Within LAK, LaMgAuAg (space group No. 160) is found to have a volume of 25.1 Å3/atom.
Within HSE06+D3(BJ), ZnCdAl2Cl8 (space group No. 1) is found to have a volume of 25.9 Å3/atom.
Within HSE12s, Ta2NbWMo2 (space group No. 65) is found to have a volume of 16.5 Å3/atom.
Within DFT-HSE06, Sc2NiAs (space group No. 38) is found to have a volume of 17.7 Å3/atom.
ordered Sr0.5Ca0.5N2 (space group No. 5) (-1% uniaxial strain along [010]) was studied in WC, where its volume equals 13.7 Å3/atom.
ordered ZnTe0.5S0.5 (space group No. 1) was studied in rVV10, where its volume equals 25.3 Å3/atom.
Within MACE-MPA-0 (machine-learned potential), Ga4Al2PSb5 (space group No. 156) is found to have a volume of 28.4 Å3/atom.
Within DFT-r2SCAN, Re5Ga (space group No. 65) (+1.5% biaxial strain in the (100) plane) is found to have a volume of 14.9 Å3/atom.
Experiment gives MgGeO3 (R-3) a volume of 9.67 Å³/atom (diffraction). ilmenite-type MgGeO3 (space group R-3) was studied in rigid-ion Morse (force field), where its volume equals 9.9 Å3/atom.
RbKAuAs (space group No. 11) was studied in DFT-r2SCAN, where its volume equals 31.2 Å3/atom.
In the lab, unstrained CaZn2P2 (P-3m1) shows a volume of 19.31 Å³/atom (diffraction). Within DFT-PBEsol, CaZn2P2 (space group No. 164) (+3% biaxial strain in the (0001) plane) is found to have a volume of 19.3 Å3/atom.
BaHfSb2O8 (space group C2/m) was studied in r²SCAN+D3(BJ)-ATM, where its volume equals 16.8 Å3/atom.
Zr8CoNi3 (space group No. 89) was studied in DFT-r2SCAN, where its volume equals 18.3 Å3/atom.
NbWVC3 (space group No. 8) was studied in DFT-r2SCAN, where its volume equals 10.5 Å3/atom.
Cu2InAlS4 (space group No. 121) (-3% uniaxial strain along [001]) was studied in DFT-r2SCAN, where its volume equals 19.5 Å3/atom.
Within DFT-PBEsol, NaGeSb (space group P63mc) is found to have a volume of 27.4 Å3/atom.
ScAgCuIn (space group No. 216) (-2% biaxial strain in the (001) plane) was studied in SG4, where its volume equals 17.2 Å3/atom.
Within DFT-r2SCAN, Mg2HfO4 (space group No. 227) is found to have a volume of 11.3 Å3/atom.
Within r²SCAN+SOC, TiVC (space group P21/m) is found to have a volume of 11.9 Å3/atom.
Within PET-MAD-S 1.6 (machine-learned potential), CsScGeBr3Cl3 (space group No. 1) is found to have a volume of 36.1 Å3/atom.
TaNb6Pd (space group No. 139) was studied in DFT (LDA), where its volume equals 16.8 Å3/atom.
CsAuHgTe2 (space group No. 67) was studied in MACE-MPA-0 (machine-learned potential), where its volume equals 39.7 Å3/atom.
Within DFT-HSE06, rubidium hexafluorobromate (space group No. 166) is found to have a volume of 17.6 Å3/atom.
Within MACE-MPA-0 (machine-learned potential), Sc4TiN4 (space group No. 87) is found to have a volume of 12.5 Å3/atom.